## lithium aluminate (LiAlO2) in #92
PBEsol results
volume: 10.5 Å³ per atom
measured: volume = 10.43 Å³/atom (345 K, diffraction)

## TaNbRu5Pt in #25
r2SCAN results
density of states within about 0.2 eV of the Fermi level: 0.911 states/eV per atom

## In in R-3m
SevenNet-l3i5 (machine-learned potential) results
remark: doubtful: it relaxed to a cell whose proportions differ from the given one's by over 8%
energy relative to the bcc structure: -8.27 meV/atom

## Rb3K3Cu2O2 in #115
AM05 results
calculated band gap: 0.17 eV